DFT results

| compound | space group | case | theory | result | measured |
|---|---|---|---|---|---|
| Al3 Cu1 P2 Te2 | P-4m2 | - | r2SCAN meta-GGA | average volume per atom 23.7 Å³/atom | - |
| Al7 Ta6 | R-3m | ε = -3% along [11-20], all other strain components zero | optPBE-vdW | calculated energy gap 0.00 eV | - |
| C15H10O2 | P-1 | under an applied pressure of 4.5 GPa | HSE06+D3 | average volume per atom 7.8 Å³/atom | C15H10O2 (P-1) at ambient pressure: volume = 9.78 Å³/atom (296 K, diffraction) |
| C2H6Hg | P21/c | - | rVV10 | lattice parameter a 7.221 angstrom; unit-cell edge length b 7.895 angstrom; length of lattice vector c 7.550 angstrom; ρ 4.013 g/cm^3; average distance from each atom to its closest neighbor 1.213 angstrom; β angle of the conventional unit cell 117.5 ° | - |
| Ni2 Np1 Pb2 | I4/mmm | - | GGA-PBEsol | calculated energy gap 0.00 eV | - |
| In1 Sc1 Te3 | Cmc21 | - | rev-vdW-DF2 | average volume per atom 32.8 Å³/atom | - |
| ordered Ga0.8Al0.2Sb | Cm | - | r2SCAN meta-GGA | average volume per atom 29.0 Å³/atom | - |
| Hf1 Nb1 Se4 | P-3m1 | - | vdW-DF3-opt2 | average volume per atom 23.0 Å³/atom | - |